hybrid DFT (HSE06) gives θ-TaN (space group P-6m2) (+1.5% biaxial strain in the (10-10) plane, other dimensions held) (remark: without LO-TO splitting) a highest phonon wavenumber at q = 0 (without LO–TO splitting) of 526 1/cm. DFT (r2SCAN) gives Rb2SnCd2Te4 (space group No. 12) (at the lattice parameters of Rb2SnZn2Te4) (remark: without LO-TO splitting) a highest phonon wavenumber at q = 0 (without LO–TO splitting) of 169 1/cm. DFT-PBEsol predicts that CaMg3Se4 (space group No. 8) (under uniaxial strain of -3.6% in the [010] direction, other dimensions fixed) (remark: without LO-TO splitting) has a highest phonon wavenumber at q = 0 (without LO–TO splitting) of 314 1/cm. PET-OMat-S (machine-learned potential) gives Ti4AgSiN2 (space group No. 187) (remark: without LO-TO splitting) a highest phonon wavenumber at q = 0 (without LO–TO splitting) of 584 1/cm. DFT (r2SCAN) gives Pb6CdSTe6 (space group No. 160) (under biaxial strain of +0.75% in the (0001) plane) (remark: without LO-TO splitting) a highest phonon wavenumber at q = 0 (without LO–TO splitting) of 186 1/cm. DFT-PBEsol predicts that MgLaCu2 (space group No. 225) (under biaxial strain of +3.6% in the (111) plane) (remark: without LO-TO splitting) has a highest phonon wavenumber at q = 0 (without LO–TO splitting) of 246 1/cm. SevenNet-0 (machine-learned potential) gives Zr3CuPd2Al3 (space group No. 189) (remark: doubtful: it relaxed to a cell whose proportions differ from the given one's by over 8%; without LO-TO splitting) a highest phonon wavenumber at q = 0 (without LO–TO splitting) of 267 1/cm. DFT (r2SCAN) predicts that NaLi2O9 (space group No. 44) (remark: without LO-TO splitting) has a highest phonon wavenumber at q = 0 (without LO–TO splitting) of 1103 1/cm. MACE-MPA-0 (machine-learned potential) gives YFe2GeSi (space group No. 107) (under biaxial strain of +0.75% in the (001) plane) (remark: without LO-TO splitting) a highest phonon wavenumber at q = 0 (without LO–TO splitting) of 325 1/cm. DFT-PBEsol predicts that Li4NCl (space group No. 166) (under biaxial strain of -1% in the (0001) plane) (remark: without LO-TO splitting) has a highest phonon wavenumber at q = 0 (without LO–TO splitting) of 614 1/cm. DFT (r2SCAN) gives BAl3N2P2 (space group No. 156) (remark: without LO-TO splitting) a highest phonon wavenumber at q = 0 (without LO–TO splitting) of 1241 1/cm. DFT-PBEsol predicts that Zr2V2W3 (space group R-3m) (remark: without LO-TO splitting) has a highest phonon wavenumber at q = 0 (without LO–TO splitting) of 248 1/cm. hybrid DFT (HSE06) predicts that KNaAg2C4N4 (space group No. 10) (under 2 GPa) (remark: without LO-TO splitting) has a highest phonon wavenumber at q = 0 (without LO–TO splitting) of 2262 1/cm. r2SCAN+D3(BJ) predicts that SiS2 (space group P21/c) (remark: without LO-TO splitting) has a highest phonon wavenumber at q = 0 (without LO–TO splitting) of 606 1/cm. In experiments on SiS2 (bulk chain structure of edge-sharing tetrahedra, Ibam), the highest zone-centre phonon is 630 cm⁻¹ (Raman). DFT (r2SCAN) gives Al2PSb (space group No. 160) (remark: without LO-TO splitting) a highest phonon wavenumber at q = 0 (without LO–TO splitting) of 435 1/cm. DFT-PBEsol gives K3SbTe3 (space group No. 160) (remark: without LO-TO splitting) a highest phonon wavenumber at q = 0 (without LO–TO splitting) of 165 1/cm.